* Zr2TiSi2 (P4/mbm), (100) surface, 13.6 Å film: HSE06 calculated bandgap 0.00 eV
* Mg2ZrIr3 (Cmmm), (010) surface, 13.4 Å film: HSE06 calculated bandgap 0.00 eV
* germanium ditelluride (GeTe2) (I-42d, No. 122), (1 1 0) surface, d_slab = 12.3 Å: LDA calculated bandgap 0.00 eV [experiment: GeTe2 (phase not stated): optical gap = 0.82 eV (film, annealed at 100 °C, partly crystallised, Tauc plot)]
* (11-20) CdPb2STe2 surface (P-3m1, No. 164), d_slab = 10.8 Å: r²SCAN calculated bandgap 1.20 eV
* Co4Ni, (110) film, about 8 Å thick ({210} on the underlying cubic axes), with Ru for the outermost Co: PBEsol+DMFT calculated bandgap 0.00 eV
* diboron trioxide-II: HSE06 calculated bandgap 10.59 eV [experiment: B2O3 (α, hexagonal, P3121): band gap = 9.0 eV]
* (1 1 0) Fr5HF4 surface (I4/m, No. 87), d_slab = 13.7 Å: TASK (remark: doubtful: the result may have an error that comes from the set-up or the analysis) calculated bandgap 2.97 eV
* (1 0 0) Cr2Sr3O8 surface (C2, No. 5), d_slab = 12.9 Å: PBEsol calculated bandgap 0.00 eV
* Ta5Nb2Ni6, (10-11) film, about 8 Å thick (on the ordered crystal's own axes): HSE06 calculated bandgap 0.00 eV
* Zn2Ba4N2SbAs (Pm, No. 6): PBEsol calculated bandgap 0.35 eV
* SnHgCu2S4 (I-42m, No. 121): HSE12 calculated bandgap 1.07 eV [experiment: band gap = 0.9 eV (powder, diffuse reflectance)]
* (1 1 0) Al5Ni surface (P4/mmm, No. 123), d_slab = 3.9 Å: HSE06 calculated bandgap 0.00 eV
* PtSnVSe6 (Cm, No. 8): HSE06+D3(BJ) calculated bandgap 0.00 eV
* (11-20) Cd2RaAs2 surface (P-3m1, No. 164), d_slab = 9.1 Å: PBEsol calculated bandgap 0.33 eV
* (0 0 1) Ni6Pt2Fe surface (C2/m, No. 12), d_slab = 7.2 Å: PBEsol calculated bandgap 0.00 eV
* SrMg2Ag4, (100) film, about 11 Å thick (on the ordered crystal's own axes): vdW-DF2 calculated bandgap 0.00 eV
* (0 0 1) Nb8Ta3 surface (C2/m, No. 12), d_slab = 18.6 Å: rev-vdW-DF2 calculated bandgap 0.00 eV
* Sc6SbSe5 (C2/m, No. 12): r²SCAN calculated bandgap 0.00 eV
* MgCaPH (P4/nmm, No. 129): HSE06 calculated bandgap 1.81 eV
* (1 1 1) VK2Br6 surface (Fm-3m, No. 225), d_slab = 5.9 Å: BEEF-vdW calculated bandgap 0.00 eV
* AlIr2Ta2Sb (I-42d, No. 122): HSEsol calculated bandgap 1.22 eV
* AlNiScN (P4/nmm, No. 129): PBEsol+DMFT calculated bandgap 0.00 eV
* AlInAsSb (P3m1, No. 156): GW (G0W0@HSE06) calculated bandgap 0.78 eV
* CrRbSe2 (R3m, No. 160): HSE06 calculated bandgap 1.64 eV